Calculated properties

La$_2$NaSbO$_6$ (space group R$\bar{3}$, rhombohedral) by r²SCANh -> calculated minimum direct band gap 6.15 eV, calculated band gap including spin-orbit coupling 5.73 eV, ρ$_{calc}$ 6.30 g/cm^3, energy relative to competing phases 31 meV per atom
Zr$_2$YTlS$_6$ (space group P6$_3$/mcm, hexagonal) by r²SCAN+rVV10 -> ρ$_{calc}$ 3.98 g/cm^3, energy relative to competing phases 43 meV per atom, atomization energy per atom 5.45 eV atom⁻¹
ScLiSi (space group F$\bar{4}$3m, cubic) by r²SCAN+rVV10 -> mean atomic volume 20.4 Å³ per atom
ilmenite-type TlSbO3 (space group R-3) by DD-r²SCANH with spin-orbit coupling -> calculated VBM–CBM gap 4.02 eV
AgHf$_2$ (space group I4/mmm, tetragonal) by r²SCAN -> mean atomic volume 20.4 Å³ per atom
Ni$_2$O$_3$ (space group R$\bar{3}$, rhombohedral) by r²SCAN -> site magnetic moment (max.) 1.47 Bohr magnetons, magnetization 0.00 T, energy gain of the FM state over the most stable alternative spin configuration -19 meV per magnetic atom
PbCdOF2 (space group P3m1) by HSE06 -> calculated minimum direct band gap 3.39 eV
MoTa$_2$O$_8$ (space group Cm, monoclinic) by r²SCAN -> formation energy per atom -2.69 eV atom⁻¹
NiCa$_2$H$_5$ (space group Pmn2$_1$, orthorhombic) by r²SCAN -> ρ$_{calc}$ 2.76 g/cm^3, energy relative to competing phases 32 meV per atom, atomization energy per atom 3.11 eV atom⁻¹
Sr2LuTaO6 (space group R-3) by HSE06 -> calculated minimum direct band gap 5.43 eV
UOs2 (space group P63/mmc) by r²SCAN -> ρ$_{calc}$ 19.35 g/cm^3, energy relative to competing phases 27 meV per atom, atomization energy per atom 7.39 eV atom⁻¹, total DOS at the Fermi energy 1.13 per eV per atom [experiment: UOs2 (MgCu2 type (C15), Fd-3m): density = 19.42 g/cm³ (297 K, X-ray powder diffraction)]
AlAgCs$_2$C$_6$ (space group Pmm2, orthorhombic) by r²SCAN -> formation energy per atom 0.30 eV atom⁻¹
Be$_{11}$C$_4$N$_2$ (space group R$\bar{3}$m, rhombohedral) by r²SCAN -> net magnetic moment μ 0.00 μB/atom
Ti$_2$O$_3$ (space group C2/m, monoclinic) by r²SCAN -> formation energy per atom -3.11 eV atom⁻¹ [experiment: Ti2O3 (R-3c): formation enthalpy = -1521 kJ/mol (298 K, Kubaschewski thermochemical tables)]
NaPt3B2 (space group P6/mmm) by r²SCAN -> formation energy per atom -0.34 eV atom⁻¹
ferripyrophyllite (FeSi$_2$O$_6$H) (space group P$\bar{1}$, triclinic) by r²SCAN+U -> formation energy per atom -2.45 eV atom⁻¹
BeVO2(AsO4) (space group P1) by r²SCAN -> net magnetic moment μ 0.00 μB/atom
Rb2MnCrF6 (space group P4/mmm) by r²SCAN+U -> site magnetic moment (max.) 4.20 Bohr magnetons, magnetization 0.00 T, energy gain of the FM state over the most stable alternative spin configuration -18 meV per magnetic atom
ThMgZn2 (space group Fm-3m) by r²SCAN -> mean atomic volume 21.3 Å³ per atom
Pd$_2$LiSi (space group Fm$\bar{3}$m, cubic) by GGA-PBE -> formation energy per atom -0.69 eV atom⁻¹
ZrNaAsSe (space group R3m, rhombohedral) by HSE06 -> mean atomic volume 23.2 Å³ per atom
CuSi$_2$O$_5$ (space group Ama2, orthorhombic) by r²SCAN+D4 -> ρ$_{calc}$ 2.86 g/cm^3
ordered Cs$_{0.5}$Rb$_{0.5}$F (space group Fd$\bar{3}$m, cubic) by r²SCAN -> ρ$_{calc}$ 4.31 g/cm^3, energy relative to competing phases 6 meV per atom, atomization energy per atom 3.65 eV atom⁻¹
Ga$_2$NiMg (space group Cmcm, orthorhombic) by GGA-PBE -> net magnetic moment μ 0.00 μB/atom